First-principles data

Calculations on Cs4CaCl6 (R-3c) with r2SCAN+rVV10 yield a cell volume per atom of 36 A^3/atom.
Calculations on LaRh3PtB (P6/mmm) with r2SCAN yield a cell volume per atom of 16 A^3/atom.
Calculations on Ca2HfO4 (Pbam) with r2SCAN+rVV10 yield a cell volume per atom of 13 A^3/atom.
With r2SCANh, we obtain for Hg2AuAlSe4 (I-42m) a cell volume per atom of 27 A^3/atom.
Calculations on Ce4Pd3Sb8 (P-4m2) with r2SCAN yield a cell volume per atom of 26 A^3/atom.
Calculations on Sr3Pd2Bi3 (Cmcm) with r2SCAN yield a cell volume per atom of 29 A^3/atom.
Calculations on Hf4SiC2 (Cmcm) with r2SCAN yield a cell volume per atom of 15 A^3/atom.
With r2SCAN, we obtain for Rb5NdO4 (Pbca) a cell volume per atom of 26 A^3/atom.
With r2SCAN+rVV10, we obtain for lithium monoarsenide (P21/c) a cell volume per atom of 18 A^3/atom. As measured, it has a volume of 18.01 Å³/atom (diffraction).
With r2SCAN+rVV10, we obtain for Ba2ZnMoO6 (Fm-3m) a cell volume per atom of 13 A^3/atom.
With r2SCANh, we obtain for TlGa15N16 (Im-3m) a cell volume per atom of 10 A^3/atom.
Calculations on chalcopyrite CuBSe2 with r2SCANh yield a cell volume per atom of 17 A^3/atom.
Calculations on Pd5Bi2 (C2/m) with r2SCAN+rVV10 yield a cell volume per atom of 18 A^3/atom.
With r2SCAN, we obtain for Ca24Mg7SnO32 (Fmmm) a cell volume per atom of 13 A^3/atom.
With r2SCAN, we obtain for OsPdSb6 (Pn-3) a cell volume per atom of 26 A^3/atom.
With r2SCAN+rVV10, we obtain for Ag2HgGeTe2Se2 (C2) a cell volume per atom of 28 A^3/atom.
Calculations on Nb4AlC2 (P63/mmc) with r2SCAN yield a cell volume per atom of 14 A^3/atom.
With r2SCAN, we obtain for Mg2Ir5SiB2 (P4/mbm) a cell volume per atom of 13 A^3/atom. In the lab, it shows a volume of 12.56 Å³/atom (diffraction).
With r2SCAN+rVV10, we obtain for InZr2Te4 (P-3m1) a cell volume per atom of 30 A^3/atom.
Calculations on Mg2V4O9 (C2/c) with r2SCAN yield a cell volume per atom of 10 A^3/atom.
Calculations on Lu2Re3Si5 (P4/mnc) with r2SCAN yield a cell volume per atom of 16 A^3/atom.
Calculations on Ni7Pt (Fm-3m) with r2SCAN yield a cell volume per atom of 11 A^3/atom.
Calculations on MgTi (Cmme) with r2SCAN yield a cell volume per atom of 19 A^3/atom.
With r2SCAN, we obtain for MgB4 (Pnma) a cell volume per atom of 9 A^3/atom. In the lab, it shows a volume of 9.04 Å³/atom (diffraction).